Simulation summary

Calculations on S_O (site 7 of 8) in Nb3AgO8 (Cm) (4.17% S) with HSE06 yield a theoretical widest gap near the Fermi level of 3.168 eV and a theoretical gap between filled and empty levels of 3.168 eV.
With r2SCAN, we obtain for Pb_Ag in AgKSe (P4/nmm) (1 in 8) a theoretical widest gap near the Fermi level of 1.173 eV and a theoretical gap between filled and empty levels of 0.000 eV.
With LDA, we obtain for N_O (site 1 of 4) in Zn3MgO4 (Pmc21) (12.5% N) (remark: doubtful: the moment doesn't fit the electron count, so bands are partly filled on this k-mesh) a theoretical widest gap near the Fermi level of 0.362 eV and a theoretical gap between filled and empty levels of 0.000 eV. Experiment gives Zn3MgO4 (alloy, P63mc) a band gap of 3.83 eV (film, optical absorption).
With HSE06, we obtain for VSrSi2O7 (P21/m) a theoretical widest gap near the Fermi level of 4.227 eV, a theoretical gap between filled and empty levels of 4.227 eV and a largest spin moment on one atom of 0.791 μB.
With GW (G0W0@r2SCAN), we obtain for N_O (site 5 of 5) in TiZrMgO5 (Cmc21) (5% N) a theoretical widest gap near the Fermi level of 2.536 eV and a theoretical gap between filled and empty levels of 2.536 eV.
With r2SCAN+D3(BJ)-ATM, we obtain for Te_S (site 1 of 6) in NbNaS6 (Cc) (1 in 24) a theoretical widest gap near the Fermi level of 1.752 eV and a theoretical gap between filled and empty levels of 1.752 eV.
Calculations on Sn_Sr⁰ (7-fold site) in SnSr2S3Se (Ama2) (28-atom cell) with GLLB-SC yield a theoretical widest gap near the Fermi level of 3.445 eV and a theoretical gap between filled and empty levels of 3.445 eV.
With DD-RSH-CAM, we obtain for chalcopyrite CdGeP2 a theoretical widest gap near the Fermi level of 1.634 eV and a theoretical gap between filled and empty levels of 1.634 eV. Measurements on it find a band gap of 1.8 eV.
With AM05, we obtain for Te_Br (2-fold site) in KBr3 (R-3m) (1 in 24) a theoretical widest gap near the Fermi level of 0.716 eV and a theoretical gap between filled and empty levels of 0.000 eV.
With HSE06+D3, we obtain for Se_S⁰ (site 3 of 5) in Ga8Se3S5 (P3m1) (48-atom cell) a theoretical widest gap near the Fermi level of 2.242 eV and a theoretical gap between filled and empty levels of 2.242 eV.
Calculations on GaIn3P4 (P-4m2) with B3PW91 yield a theoretical widest gap near the Fermi level of 1.838 eV and a theoretical gap between filled and empty levels of 1.838 eV. Experimentally, In0.75Ga0.25P (P63mc) has a band gap of 1.6 eV (nanostructure, 10 K, photoluminescence assigned to band-to-band emission).
Calculations on Cs2TeOF4 (Cmcm) with DD-r2SCANH yield a theoretical widest gap near the Fermi level of 8.979 eV and a theoretical gap between filled and empty levels of 8.979 eV.
With HSE06, we obtain for PbThI6 (P-31c) a theoretical widest gap near the Fermi level of 3.048 eV and a theoretical gap between filled and empty levels of 3.048 eV.
With r2SCAN, we obtain for Hg_Cd⁰ (site 1 of 2) in HgCd4Te5 (I-4m2) (30-atom cell) a theoretical widest gap near the Fermi level of 0.664 eV and a theoretical gap between filled and empty levels of 0.664 eV. When undoped HgCd4Te5 (alloy, F-43m) is measured, the band gap is 1.05 eV (300 K, optical transmission).
Calculations on Ni_Ir in IrBaNaH6 (F-43m) (1 in 4) with AM05 yield a theoretical widest gap near the Fermi level of 2.420 eV and a theoretical gap between filled and empty levels of 0.000 eV.
With r2SCAN, we obtain for V_Zn⁰ (site 3 of 6) in Zn6SSe2Te3 (Pm) (24-atom cell) (remark: doubtful: the moment doesn't fit the electron count, so bands are partly filled on this k-mesh) a theoretical widest gap near the Fermi level of 1.295 eV and a theoretical gap between filled and empty levels of 0.000 eV.
Calculations on Br substituting for O (site 4 of 5) in LiHFeAsO5 (P-1) (1 in 20) with r2SCAN+rVV10 (remark: not the ground state) yield a theoretical widest gap near the Fermi level of 1.151 eV and a theoretical gap between filled and empty levels of 0.000 eV.
Calculations on In2YKCl6 (R3) with r2SCAN yield a theoretical widest gap near the Fermi level of 4.085 eV and a theoretical gap between filled and empty levels of 4.085 eV.
With HSE06, we obtain for Zr6O11 (Pmm2) a theoretical widest gap near the Fermi level of 2.805 eV and a theoretical gap between filled and empty levels of 1.148 eV.
With HSE06, we obtain for S_O in PNO (Cc) (1 in 12) a theoretical widest gap near the Fermi level of 6.222 eV and a theoretical gap between filled and empty levels of 6.222 eV.
Calculations on In_Si (site 5 of 7) in 21R-SiC (3.57% In) with GFN1-xTB (tight binding) yield a theoretical widest gap near the Fermi level of 1.898 eV and a theoretical gap between filled and empty levels of 0.000 eV. Experiment gives undoped SiC (21R, R3m) a band gap of 2.86 eV (4.2 K, indirect, exciton gap (exciton binding energy not added)).
With RS-DDH, we obtain for NbAlMg4O8 (F-43m) a theoretical widest gap near the Fermi level of 6.589 eV and a theoretical gap between filled and empty levels of 6.589 eV.
With HSE06, we obtain for V_Si⁰ in SnCdSiO5 (C2/c) (48-atom cell) a theoretical widest gap near the Fermi level of 1.282 eV, a theoretical gap between filled and empty levels of 0.866 eV, a net spin moment of the cell of 2 μB and a largest spin moment on one atom of 0.442 μB.
Calculations on Au_Cd in CdBaS2 (Pnma) (1 in 8) with HSE06 yield a theoretical widest gap near the Fermi level of 2.211 eV and a theoretical gap between filled and empty levels of 0.000 eV.